## SmNi2Si3 (P6/mmm, hexagonal)
GGA-PBEsol results
total magnetic moment per atom: 0.9 μ_B/atom

## NbMoCo4 (F-43m, cubic)
SevenNet-0 (machine-learned potential) results
bulk modulus B0: 218 GPa

## YScAlN3 (Imm2, orthorhombic)
SCAN results
calculated band-gap energy: 1.0 eV

## Nb2MnB2 (P4/mbm, tetragonal), non-spin-polarized
TPSS results
remark: doubtful: it includes the strain energy of another functional's geometry
ΔE vs. FM start: 13.51 meV per Mn atom

## RuCoNi (P3m1, trigonal)
PET-OMat-S (machine-learned potential) results
remark: without LO-TO splitting
highest phonon wavenumber at q = 0 (without LO–TO splitting): 259 cm^-1

## hexagonal CuSe
r²SCAN results
V/N: 20 Å³ per atom
experimental value: volume 19.31 Å³/atom (diffraction)

## L12 FePd3 (Pm-3m, cubic)
WC results
V/N: 14 Å³ per atom

## CsAu3Se2 (P-3m1, trigonal)
GGA-PBEsol results
me*: 0.33 m_0